Simulation summary

compound & symmetry & case & functional & remark & result & expt. \\
\hline
Zn$_2$HfSnO$_6$ & R3 & - & PBE & - & unit cell dimension a 5.340 Å; lattice parameter c 14.41 Å; crystallographic density D$_x$ 7.335 g/cm3; mean distance to the closest neighbouring atom 2.005 Å; shortest Hf–neighbor distance in the first coordination shell 2.061 Å; maximum distance from Hf to its first-shell neighbors 2.152 Å & - \\
Cu$_4$Ag$_2$GaSn & Amm2 & biaxially strained by +2% in the (010) plane & MACE-MPA-0 (machine-learned potential) & - & volume 15 Å^3/atom & - \\
δ′-NbN & P6$_3$/mmc & biaxially strained by +3% in the (0001) plane & PBEsol+SOC & - & near-Fermi-level density of states (DOS, window half-width ≈ 0.2 eV) 0.256 states/eV per atom; average Fermi velocity 4.563 10⁵ m/s & - \\
CsAg3O2 & P-3m1 & +1.6% biaxial strain in the (0001) plane & PBEsol & - & volume 25 Å^3/atom & - \\
Pt$_2$Si & I4/mmm & - & revPBE & - & near-Fermi-level density of states (DOS, window half-width ≈ 0.2 eV) 0.258 states/eV per atom; average Fermi velocity 10.43 10⁵ m/s & - \\
TaW$_3$S$_7$Se & P3m1 & - & GFN1-xTB (tight binding) & without LO-TO splitting & highest Γ-point phonon frequency 446 cm-1 & - \\
TiO$_2$ (anatase) & - & - & r2SCAN & - & calculated bandgap energy 2.5 eV & band gap 3.23 eV (anatase) \\
Mg$_2$Zn$_4$Se$_3$Te$_3$ & P3m1 & - & MACE-MPA-0+D3(BJ) (machine-learned potential) & - & formation energy per atom -0.7 eV per atom & - \\
Cd$_2$HgS$_3$ & I-4m2 & biaxially strained by +2% in the (001) plane & PET-OMat-S+D3(BJ) (machine-learned potential) & - & volume 26 Å^3/atom & - \\
CsPbBr$_3$ & Pnma & - & LDA & - & volume 34 Å^3/atom & volume 39.83 Å³/atom (diffraction) \\
Ta$_2$VN$_3$ & P-6m2 & - & PBE & - & formation energy per atom -1.0 eV per atom & - \\
TiSiO$_4$ & Cmmm & ε_[001] = +3%, uniaxial & PBEsol & - & unit cell dimension a 6.159 Å; unit-cell parameter b 6.261 Å; lattice parameter c 2.869 Å; crystallographic density D$_x$ 4.201 g/cm3; mean distance to the closest neighbouring atom 1.829 Å; shortest O–neighbor distance in the first coordination shell 1.787 Å & - \\
ordered Sn$_{0.5}$Ge$_{0.5}$O$_2$ & Cmmm & - & r²SCAN+rVV10 & without LO-TO splitting & highest Γ-point phonon frequency 832 cm-1 & - \\
wurtzite HgTe & - & biaxially strained by +1.5% in the (11-20) plane & PBEsol & - & energy relative to the unstrained structure 2.893 meV per atom; ⟨σ$_∥$⟩ (tension positive) 0.888 GPa & - \\
ferroelectric LiTaO$_3$ & R3c & (0001)-plane biaxial strain: +2.4%, cell clamped out of plane & PBEsol0 & - & calculated min. direct gap 5.923 eV & unstrained LiTaO3 (R3c): smallest direct gap 4.9 eV (298 K) \\
Ga$_6$AsSb$_5$ & Cm & shear strain of +0.75% between the [001] and [010] directions & PBE & - & energy relative to the unstrained structure 0.098 meV per atom; shear stress 0.152 GPa & - \\
GeSi$_2$ & P3m1 & (11-20)-plane biaxial strain: -2.4%, cell clamped out of plane & PET-OMAD-S (machine-learned potential) & - & lowest zone-center optical phonon frequency (negative if imaginary) 61.77 cm-1 & - \\
tetragonal BaO2 & I4/mmm & +1.6% biaxial strain in the (100) plane, other dimensions held & PBE0@PBE & - & calculated min. direct gap 4.671 eV & - \\
O3-type NaCrS2 & R-3m & -1% biaxial strain in the (0001) plane & PBE & - & net magnetization 0.8 μB/atom & - \\
TaCo$_6$Ge$_6$ & P6/mmm & - & PBE & - & calculated bandgap energy 0.0 eV & - \\
ZrSi5N8 & I-4 & - & GFN1-xTB (tight binding) & doubtful & orientationally averaged effective hole mass (harmonic average) 3.254 m_e & - \\
TiSiC$_2$ & R3m & - & PET-OMAD-S (machine-learned potential) & without LO-TO splitting & highest Γ-point phonon frequency 744 cm-1 & - \\
K$_3$FeAs$_2$O$_8$ & C2/c & - & PBE+U & - & unit cell dimension a 9.725 Å; unit-cell parameter b 5.520 Å; lattice parameter c 15.86 Å; β angle of the conventional unit cell 90.50 deg & - \\
tetragonal SrHfO$_3$ & I4/mcm & +2.25% axial strain along [100] at fixed cross-section & WC & - & calculated bandgap energy 3.8 eV & unstrained SrHfO3 (cubic perovskite, Pm-3m): band gap 6.1 eV \\